Computed values

orthorhombic barium bismuth vanadium oxide Ba2BiVO6 (space group Cmc21, no. 36) by DFT-r2SCAN -> formation enthalpy -2.64 eV/atom
monoclinic potassium copper iron selenide KCuFe2Se4 (space group P2, no. 3) by DFT-r2SCAN -> formation enthalpy -0.66 eV/atom
AgWF7 (space group R3) by r²SCAN+rVV10 -> formation enthalpy -2.52 eV/atom
SrV4O10 (space group C2/m) by r²SCAN+U -> formation enthalpy -2.56 eV/atom
InHfTaO6 (space group P42nm) by DFT-PBE -> formation enthalpy -2.68 eV/atom
orthorhombic Na-Mg-Bi compound NaMgBi (space group Pnma, no. 62) by DFT-r2SCAN -> formation enthalpy -0.52 eV/atom
tetragonal calcium nickel boride CaNi4B4 (space group P42/nmc, no. 137) by DFT-PBE -> formation enthalpy -0.30 eV/atom
orthorhombic AsFeNiO5 (space group Imma, no. 74) by r²SCAN+U -> formation enthalpy -1.46 eV/atom
orthorhombic erbium cobaltate by DFT-r2SCAN -> formation enthalpy -2.67 eV/atom
monoclinic C4N4O2S2 (space group C2/m, no. 12) by r²SCAN+D4 -> formation enthalpy 0.01 eV/atom
Os4Be2Si3 (space group Amm2) by DFT-r2SCAN -> formation enthalpy -0.38 eV/atom
orthorhombic CoGeLiO4 (space group Imma, no. 74) by r²SCAN+U -> formation enthalpy -1.84 eV/atom
Zr8Rh3Ag (space group P4/mmm) by DFT-r2SCAN -> formation enthalpy -0.47 eV/atom
hexagonal BiTeCl (bismuth tellurium chloride) (space group P63mc, no. 186) by r²SCAN+D4 -> formation enthalpy -0.71 eV/atom; vs experiment: formation enthalpy -165.2 kJ/mol (298 K, from decomposition vapour pressure data)
CsAlGeSe4 (space group I222) by DFT-PBE -> formation enthalpy -0.84 eV/atom
orthorhombic Ba4ISbSn (space group Imma, no. 74) by r²SCAN+rVV10 -> formation enthalpy -1.10 eV/atom
monoclinic AgO8P2Ti (space group C2/m, no. 12) by DFT-r2SCAN -> formation enthalpy -2.25 eV/atom
triclinic Cl6OSeSi (space group P-1, no. 2) by r²SCAN+D4 -> formation enthalpy -1.07 eV/atom
rhombohedral N2O2ThU (space group R-3m, no. 166) by DFT-r2SCAN -> formation enthalpy -2.76 eV/atom
orthorhombic rubidium erbium zinc telluride RbErZnTe3 (space group Cmcm, no. 63) by DFT-r2SCAN -> formation enthalpy -1.28 eV/atom
orthorhombic cesium lutetium aluminum oxide Cs3LuAl2O6 (space group Fdd2, no. 43) by DFT-HSE06 -> formation enthalpy -2.59 eV/atom
cubic zinc manganese telluride ZnMn2Te4 (space group Fd-3m, no. 227) by DFT-r2SCAN -> formation enthalpy -0.47 eV/atom
trigonal B2BaH2O3 (space group P31m, no. 157) by DFT-PBE -> formation enthalpy -1.89 eV/atom
cubic iridium antimonide Ir2Sb (space group Fm-3m, no. 225) by DFT-PBE -> formation enthalpy 0.18 eV/atom